DFT results

MS0 run on orthorhombic Pt1 S4 Sn1 in Imma, orthorhombic (remark: doubtful: it includes the strain energy of another functional's geometry) finished: enthalpy of formation = -0.42 eV per atom
HSE06 run on InB3AsBi3 in Amm2 finished: enthalpy of formation = 0.59 eV per atom
PBEsol run on tetragonal Pd2 Ti1 Zn1 in P4/mmm, tetragonal finished: enthalpy of formation = -0.56 eV per atom
PBEsol run on cubic Hf1 Ni3 in Pm-3m, cubic finished: enthalpy of formation = -0.51 eV per atom [experiment: Hf1 Ni3 (P63/mmc): formation enthalpy = -200 kJ/mol]
r²SCAN run on Ga2Al2B2Sb5P in C2 finished: enthalpy of formation = 0.07 eV per atom
PBEsol run on tetragonal Fe1 S4 Ti4 in I4/m, tetragonal finished: enthalpy of formation = -1.35 eV per atom
vdW-DF3-opt1 run on monoclinic As3 B3 Ga1 P1 in Cm, monoclinic (remark: doubtful: it includes the strain energy of another functional's geometry) finished: enthalpy of formation = -0.03 eV per atom
r²SCAN run on InCu2Sb in R-3m finished: enthalpy of formation = 0.20 eV per atom
vdW-DF3-opt2 run on D03 Cu3Al (remark: doubtful: it includes the strain energy of another functional's geometry) finished: enthalpy of formation = -0.17 eV per atom [experiment: Cu3Al (phase not stated): formation enthalpy = -16.8 kcal/mol (298 K)]
LDA run on monoclinic Ge4 Mo1 Ta1 Ti6 in C2/m, monoclinic (remark: doubtful: it includes the strain energy of another functional's geometry) finished: enthalpy of formation = -0.55 eV per atom
r²SCAN run on Li2Al2SSe3 in C2 finished: enthalpy of formation = -1.32 eV per atom
r²SCAN+rVV10 run on tetragonal Be1 Cu2 Ge1 S4 in I-42m, tetragonal finished: enthalpy of formation = -0.66 eV per atom
r²SCAN run on monoclinic Cd1 S1 Se1 Te2 Zn3 in Cm, monoclinic finished: enthalpy of formation = -0.68 eV per atom
PBEsol run on orthorhombic Al2 Mo1 Ru3 in Cmmm, orthorhombic finished: enthalpy of formation = -0.46 eV per atom
r²SCAN run on MgLa2Al7 in P-4m2 finished: enthalpy of formation = -0.37 eV per atom
r²SCAN run on cubic Cd1 N1 Y3 in Pm-3m, cubic finished: enthalpy of formation = -1.02 eV per atom
r²SCAN run on hexagonal O3 Sc2 in P6_3/mmc, hexagonal finished: enthalpy of formation = -3.74 eV per atom [experiment: O3 Sc2 (C-type (bcc), Ia-3): formation enthalpy = -1909 kJ/mol (298.15 K)]
PBEsol run on monoclinic Si2 W1 Zr1 in P2_1/m, monoclinic finished: enthalpy of formation = -0.50 eV per atom
PBEsol run on trigonal N4 Nb1 Ti1 V2 in P3m1, trigonal finished: enthalpy of formation = -1.29 eV per atom
rMS-RPBEl run on tetragonal Ca1 Ga1 Rh2 Si1 in I4mm, tetragonal finished: enthalpy of formation = -0.84 eV per atom
LDA run on Al3B2N5 in R3m finished: enthalpy of formation = -1.33 eV per atom
PET-OMat-S (machine-learned potential) run on tetragonal Cu2 Mg1 Te4 Zr1 in I-42m, tetragonal finished: enthalpy of formation = -0.44 eV per atom
LDA run on tetragonal Mg1 Pt2 Ta1 in P4/mmm, tetragonal finished: enthalpy of formation = -0.78 eV per atom
rev-vdW-DF2 run on Zr5Te in C2/m (remark: doubtful: it includes the strain energy of another functional's geometry) finished: enthalpy of formation = -0.23 eV per atom